[GGA-PBE] trigonal AlGaIn2N4 in P3m1, no. 156, (11-20) surface, 6.7 Å thin film: valence band maximum below the vacuum level = 5.46 eV
[PBE+D3(BJ)] monoclinic GeSiO4 in P21/c, no. 14, neutral Ge antisite on the Si site, 36-atom supercell: calculated max. energy gap near E_F = 2.707 eV, calculated energy separation between the highest filled and lowest empty states = 2.707 eV
[SCAN] L10 PtPd: ρ_0 × λ (∥ c) = 4.450 10⁻¹⁶ Ω m², mixing enthalpy (reference states: Pd and Pt, both in space group Fm-3m) = -48.24 meV per atom
[r²SCAN] Cu3TaSe3S in R3m: atomic volume = 22.3 Å³ per atom
[GGA-PBE] cubic Li in Im-3m, no. 229, (110) surface, 14.6 Å thin film: E_surf = 0.49 J/m2
[GGA-PBE] A15 PbNb3 in Pm-3n, no. 223, In on the Pb site, doped with 12.5% indium (remark: doubtful): DOS near E_F (about ±0.4 eV) = 1.103 states/eV per atom
[revPBE] ilmenite-type LiNbO3 in R-3, neutral Cu interstitial, 40-atom cell: calculated max. energy gap near E_F = 1.289 eV, calculated energy separation between the highest filled and lowest empty states = 0.000 eV [observed: undoped LiNbO3 (R3c): band gap = 4.0 eV (approximate)]
[PET-OMAD-S+D3(BJ) (machine-learned potential)] monoclinic ZrHf2SSe5 in Cm, no. 8: isotropic shear modulus μ (Hill approximation) = 32.52 GPa, VRH Young's modulus = 78.21 GPa, highest Γ-point phonon frequency of the simulation cell = 296.0 cm^-1, enthalpy of mixing ΔH_mix from the Cm end members Hf3SSe5 and Zr3SSe5 = -1.066 meV per atom, Voigt-Reuss-Hill Poisson ratio ν_VRH = 0.203
[WC] tetragonal Cu2ICl in P-4m2, no. 115 (remark: doubtful: it includes the strain energy of another functional's geometry): enthalpy of mixing ΔH_mix from the F-43m end members CuI and CuCl = 26.78 meV per atom
[optB88-vdW] monoclinic CrTi3N4 in C2/m, no. 12: net spin moment = 0.14 μB per atom
[GGA-PBE] baddeleyite-type HfO2, (001) surface, 10.6 Å thin film (remark: doubtful): E_surf = 1.31 J/m2
[PBE+D3(BJ)] TaMoSe4 in C2/m, sheet, 1 layer: cleaving energy = 0.60 J/m2
[PET-OMat-S+D3(BJ) (machine-learned potential)] A-type Lu2O3 in P-3m1: atomic volume = 12.4 Å³ per atom [observed: Lu2O3 (I213): volume = 14.02 Å³/atom (diffraction)]
[SevenNet-l3i5 (machine-learned potential)] rhombohedral Al4Co in R-3m, no. 166: isotropic shear modulus μ (Hill approximation) = 26.78 GPa, VRH Young's modulus = 73.65 GPa, elastic tensor component C11 = 136.8 GPa, elastic tensor component C12 = 86.01 GPa, elastic tensor component C13 = 68.67 GPa, elastic tensor component C33 = 162.7 GPa
[LDA] HgGeCl6, sheet: CBM depth below vacuum = 5.23 eV
[GGA-PBEsol] tetragonal WSnO4 in I41md, no. 109, (110) surface, 4.8 Å thin film (remark: doubtful: the cells may differ in a second way, such as a distortion that only some of them made, so their differences needn't come from the stated change): valence band maximum below the vacuum level = 6.30 eV
[GGA-PBE] Ta2NbSi6 in C222, (001) surface, 6.6 Å film: E_surf = 2.37 J/m2
[GGA-PBEsol] InAg, slab cut parallel to the (100) plane, thickness ≈ 7 Å, indices referred to the ordered cell, Sn substituted for the outermost In: work function φ = 4.32 eV
[r²SCAN] rhombohedral V2Al3As3 in R32, no. 155, Mg on the Al site, doped with 16.7% magnesium: DOS near E_F (about ±0.4 eV) = 0.422 states/eV per atom, degree of spin polarisation around E_F = 20.98 %, net spin magnetisation per cell = 7.495 μ_B, largest single-site spin moment (m_max) = 1.937 μ_B
[GGA-PBEsol] rhombohedral CdPbF4 in R-3m, no. 166, Ga on the Pb site, doped with 25% gallium: calculated max. energy gap near E_F = 2.948 eV, calculated energy separation between the highest filled and lowest empty states = 0.000 eV
[r²SCAN] LaSO in Cmce, (110) surface, 10.7 Å film: valence band maximum below the vacuum level = 3.81 eV
[LDA] triclinic Se8S in P1, no. 1: calculated band gap E_g = 0.48 eV
[r²SCAN] chalcopyrite CdGeAs2 in I-42d, Sn substituting for Ge, 1 in 8: calculated energy separation between the highest filled and lowest empty states = 0.064 eV
[GGA-PBEsol] rock-salt ZrN in Fm-3m, (001) surface, 11.4 Å film: DOS near E_F (about ±0.2 eV) = 0.330 states/eV per atom